wurtzite cadmium telluride (P6₃mc, hexagonal) by PBE+D3 => cell volume per atom 35.1 Å³ per atom; vs measured: CdTe (F-43m): volume = 34.01 Å³/atom (diffraction)
ReO3-type molybdenum(VI) oxide (Pm3̄m, cubic) by GGA-PBE => cell volume per atom 13.9 Å³ per atom; vs measured: MoO3 (Pnma): volume = 12.69 Å³/atom (diffraction)
CoAgAl (P3m1, trigonal) by CHGNet 0.3.0 (machine-learned potential) => cell volume per atom 14.6 Å³ per atom
InGaNAs (R3m, rhombohedral), -2% strain applied along the [0001] axis by SevenNet-l3i5 (machine-learned potential) => cell volume per atom 19.4 Å³ per atom
TaVO₅ (P2₁/m, monoclinic), at 8 GPa by LDA => cell volume per atom 12.0 Å³ per atom; vs measured: TaVO5 (Pnma) at ambient pressure: volume = 16.19 Å³/atom (diffraction)
Sc₅AlN₆ (C2/m, monoclinic), ε_biax = +3% in the (001) plane by PET-OMat-S (machine-learned potential) => cell volume per atom 11.6 Å³ per atom
Na₂Sb₂O₃S₃ (R3, rhombohedral) by SevenNet-l3i5 (machine-learned potential) => cell volume per atom 19.4 Å³ per atom
Zn₂SSe (P3m1, trigonal), ε_biax = -3.6% in the (0001) plane by SevenNet-0 (machine-learned potential) => cell volume per atom 20.9 Å³ per atom
Lu₃Ni₇B₂ (P6₃/mmc, hexagonal) by GGA-PBE => cell volume per atom 12.8 Å³ per atom
PF₅ (phosphorus pentafluoride) (P6₃/mmc, hexagonal) by PBEsol+D3(BJ) => cell volume per atom 12.0 Å³ per atom
LaRh₂InSn (I4mm, tetragonal) by GGA-PBE => cell volume per atom 23.0 Å³ per atom
LiNi₃Cu₃Sn (Amm2, orthorhombic) by LDA => cell volume per atom 11.8 Å³ per atom
WSn₂ReS₈ (P3m1, trigonal) by PBE+D3(BJ) => cell volume per atom 19.5 Å³ per atom
HfTiNb₂C₂N₂ (P3m1, trigonal) by CHGNet 0.3.0 (machine-learned potential) => cell volume per atom 11.1 Å³ per atom
PBr₃ (phosphorus tribromide) (P6₃, hexagonal), ε_biax = +1% in the (0001) plane by r2SCAN+D3(BJ) => cell volume per atom 33.6 Å³ per atom
In (indium) (I4₁/amd, tetragonal) by PET-OMat-S (machine-learned potential) => cell volume per atom 28.6 Å³ per atom; vs measured: In (I4/mmm): volume = 26.02 Å³/atom (diffraction)